Simulation summary

HSE06@PBE run on CaY₂Se₄ [No. 10] finished: calculated energy gap = 2.06 eV
HSE03 run on CdS, thin (112̄0)-oriented layer, about 8 Å thick finished: calculated energy gap = 2.62 eV
DFT (LDA) run on ScIn₂GaN₄ [No. 166], (112̄0) facet, 8.0 Å film finished: calculated energy gap = 0.00 eV
hybrid DFT (HSE06) run on tetragonal SrTiO3 [I4/mcm] finished: calculated energy gap = 3.32 eV [measured: band gap = 3.26 eV (perovskite, single crystal, 3 K, optical absorption)]
HSEsol run on hexagonal Na₃Bi [No. 194], (0001) facet, 4.8 Å film finished: calculated energy gap = 0.62 eV [measured: Na3Bi (6-layer polytype, P63/mmc): band gap = 0.07 eV (film, 4 layers, 4.5 K, scanning tunnelling spectroscopy)]
DFT (r2SCAN) run on Ti2WSi6 [C222], (001) surface, 6.5 Å film finished: calculated energy gap = 0.00 eV
revPBE run on PtPdSi₂ [No. 31] finished: calculated energy gap = 0.00 eV
DFT (r2SCAN) run on AuCuSnBi [No. 156], (112̄0) facet, 8.7 Å film finished: calculated energy gap = 0.00 eV
PBE+D3(BJ) run on PtSSe [No. 164], isolated sheet, 2 layers finished: calculated energy gap = 0.38 eV
r²SCAN+D3(BJ) run on CdTeMoO6 [P-421m] finished: calculated energy gap = 3.45 eV [measured: band gap = 3.59 eV (tetragonal)]
PBE0@PBE run on InAs, thin (110)-oriented layer, about 9 Å thick, with P for the outermost As finished: calculated energy gap = 2.13 eV
PW91 run on TiMoSi₄ [No. 22], (110) facet, 8.2 Å film finished: calculated energy gap = 0.00 eV
DFT (r2SCAN) run on WHfO₄ [No. 113] finished: calculated energy gap = 0.00 eV
DFT (r2SCAN) run on L12 Cu3Au [Pm-3m], (111) surface, 6.6 Å film finished: calculated energy gap = 0.00 eV [measured: bulk Cu3Au (Pm-3m): band gap = 0 eV (a metal, no gap)]
DFT-PBE run on Pd, (111) film, about 9 Å thick, with Ag for the outermost Pd finished: calculated energy gap = 0.00 eV
mBJ run on NaBiSeS [I41md] (remark: doubtful: the k-points may have missed a band edge, or a crossing of bands) finished: calculated energy gap = 1.01 eV